{"compound": "zinc-blende AlAs", "space_group": "F-43m", "measured": "static permittivity = 10.06 (300 K, derived from the measured refractive index)", "method": "PBE0", "ε(0)": 10}
{"compound": "AlB2-type TiB2", "system": "using the r²SCAN-relaxed structure", "measured": "formation enthalpy = -77.4 kcal/mol (298 K, oxygen bomb calorimetry)", "method": "RPA", "remark": "from hcp Ti", "E_f [eV per atom]": -1.1}
{"compound": "Nb2AlC MAX phase", "space_group": "P63/mmc", "measured": "longitudinal speed of sound = 7.12 km/s (by ultrasonic pulse echo, on a polycrystal), transverse speed of sound = 4.306 km/s (polycrystal, ultrasonic speeds of sound), Debye temperature = 577 K (211 MAX phase, from elastic constants)", "method": "r²SCAN+D3", "compressional wave velocity v_p [km s⁻¹]": 7.41, "transverse sound speed c_T [km s⁻¹]": 4.36, "Debye temperature (Θ_D) [K]": 590}
{"compound": "wolframite-type InTaO4", "measured": "bulk modulus = 179 GPa (wolframite)", "method": "vdW-DF3-opt2", "incompressibility [GPa]": 176}
{"compound": "periclase (MgO)", "measured": "static permittivity = 9.65 (periclase, at 1 MHz)", "method": "revPBE+D3", "ε(0)": 10}
{"compound": "ThCr2Si2-type BaPd2As2", "measured": "BaPd2As2 (ThCr2Si2-type tetragonal, I4/mmm): Debye temperature = 137 K (single crystal, calorimetric, specific heat)", "method": "r²SCAN+D3", "compressional wave velocity v_p [km s⁻¹]": 4.10, "transverse sound speed c_T [km s⁻¹]": 2.20, "Debye temperature (Θ_D) [K]": 264}
{"compound": "NbFeSb", "space_group": "F-43m", "method": "optB88-vdW", "elastic constant C33 [GPa]": 309, "elastic constant C44 [GPa]": 63.0, "elastic constant C66 [GPa]": 63.0}
{"compound": "BaNd2CuO5", "space_group": "P4/mbm", "measured": "volume = 14.49 Å³/atom (diffraction)", "method": "DFT (LDA)", "atomic volume [Å^3/atom]": 14}
{"compound": "chalcopyrite ZnGeP2", "space_group": "I-42d", "method": "DFT-PBE", "highest zone-centre mode frequency (LO/TO splitting included) [1/cm]": 380}
{"compound": "perovskite YTiO3", "space_group": "Pnma", "method": "rev-vdW-DF2", "remark": "the same as without the splitting, since it is a metal in rev-vdW-DF2", "highest zone-centre mode frequency (LO/TO splitting included) [1/cm]": 532}
{"compound": "hexagonal WC", "space_group": "P-6m2", "measured": "C33 = 972 GPa (single crystal, ultrasonic pulse-echo), C44 = 328 GPa (single crystal)", "method": "HSE06+D3", "elastic constant C33 [GPa]": 1118, "elastic constant C44 [GPa]": 367, "elastic constant C66 [GPa]": 277}
{"compound": "AuI", "space_group": "P42/ncm", "measured": "volume = 32.48 Å³/atom (diffraction)", "method": "revPBE+D3", "atomic volume [Å^3/atom]": 30}
{"compound": "CeVO4", "space_group": "I41/amd", "measured": "volume = 14.62 Å³/atom (diffraction)", "method": "B3LYP", "atomic volume [Å^3/atom]": 15}
{"compound": "A15 Nb3Ge", "measured": "volume = 17.25 Å³/atom (diffraction)", "method": "vdW-DF3-opt2", "atomic volume [Å^3/atom]": 17}
{"compound": "alpha-MoSi2", "measured": "a = 3.2, c = 7.85 Å (tetragonal)", "method": "LAK", "unit cell dimension a [Å]": 3.216, "unit-cell edge length c [Å]": 7.848}
{"compound": "RbTiO(PO4)", "space_group": "Pna21", "measured": "optical gap = 3.35 eV (along b, polarized transmission)", "method": "DFT-PBEsol", "computed direct band gap [eV]": 3.19}
{"compound": "gamma-CuI", "space_group": "F-43m", "measured": "volume = 29.08 Å³/atom (diffraction)", "method": "r²SCAN-L", "atomic volume [Å^3/atom]": 28}
{"compound": "NbRh3", "space_group": "Pm-3m", "measured": "a = 3.865 Å (diffraction)", "method": "optB88-vdW", "unit cell dimension a [Å]": 3.893}
{"compound": "tetragonal CeC2", "space_group": "I4/mmm", "measured": "volume = 16.21 Å³/atom (diffraction)", "method": "LAK", "atomic volume [Å^3/atom]": 17}
{"compound": "PtHg", "space_group": "P4/mmm", "method": "RPBE", "E_f [eV per atom]": 0.2}
{"compound": "Na2Ti6O13", "space_group": "C2/m", "measured": "formation enthalpy = -6320 kJ/mol (powder, 298.15 K, hydrofluoric acid solution calorimetry)", "method": "DFT (LDA)", "E_f [eV per atom]": -3.2}
{"compound": "Heusler Ni2TiIn", "method": "DFT-PBE", "atomic volume [Å^3/atom]": 14}
{"compound": "weissbergite (TlSbS2)", "measured": "band gap = 1.56 eV (300 K, indirect, reflectivity)", "method": "r²SCANh", "computed electronic band gap [eV]": 2.2}
{"compound": "ThRh3", "space_group": "Pm-3m", "measured": "a = 4.148 Å (L1_2)", "method": "RPBE", "unit cell dimension a [Å]": 4.154}